Task: estimate the GFN1-xTB (tight binding) result for Ti3SiSe8 [No. 12] (-0.8% biaxial strain in the (100) plane).
Answer: N(E) within ~0.4 eV of E_F 1.124 states/eV per atom, strain energy 0.653 meV/atom and mean in-plane stress (negative in compression) -1.264 GPa

Q: What does PBE give for Cd3PbS2Se2 [Pm]?
A: The volume is 30.3 A^3/atom.

Task: estimate the rev-vdW-DF2 result for WMoSeSTe2 [No. 156] (+1.6% uniaxial strain along [11-20]).
Answer: electron band mass 0.89 m0

Task: estimate the r²SCAN result for Sc2InGa2N5 [No. 71] (on the lattice of Sc2InAl2N5).
Answer: directionally averaged hole effective mass (harmonic mean) 0.485 m0

Task: estimate the GFN1-xTB (tight binding) result for CoNiSi2 [Pmc21] (at 12 GPa).
Answer: volume 11.9 A^3/atom

Q: What does r²SCAN give for TiMoN2 [No. 174] (-1% uniaxial strain along [11-20])?
A: The lattice constant a is 5.081 Å, the c is 5.672 Å, the ρ is 6.796 g cm⁻³, the nearest-neighbor distance averaged over all atoms is 2.001 Å, the min. Ti–1NN distance is 1.942 Å and the distance from Ti to its farthest first-shell neighbor is 2.129 Å.

Q: What does PET-OMat-S (machine-learned potential) give for ZrTaSi2 [P21/m] (remark: without LO-TO splitting)?
A: The top zone-centre optical mode is 413 cm^-1.

Task: estimate the SevenNet-0 (machine-learned potential) result for Ta2CO [No. 187].
Answer: bulk modulus K 234 GPa

Task: estimate the PBE+U result for RbMn4F13 [I-4].
Answer: E_f -2.71 eV atom⁻¹

Task: estimate the PBEsol result for Mo3Fe3AlGe [No. 6].
Answer: N(E) within ~0.2 eV of E_F 0.828 states/eV per atom, DOS spin polarization near E_F -4.17 % and largest atomic spin magnetic moment 2.157 μ_B

Q: What does PBEsol give for magnesite (MgCO3) [R-3c] (remark: without LO-TO splitting)?
A: The top zone-centre optical mode is 1448 cm^-1.
In experiments on it, the highest zone-centre phonon is 1446 cm⁻¹ (single crystal, Raman).

Task: estimate the PBEsol result for fluorite-type Al2Cu (started as Fm-3m).
Answer: lattice constant a 5.738 Å, ρ 4.131 g cm⁻³, nearest-neighbor distance averaged over all atoms 2.485 Å and smallest separation between any copper atom and another atom 2.485 Å
In experiments on Al2Cu (θ, I4/mcm), the density is 4.36 g/cm³.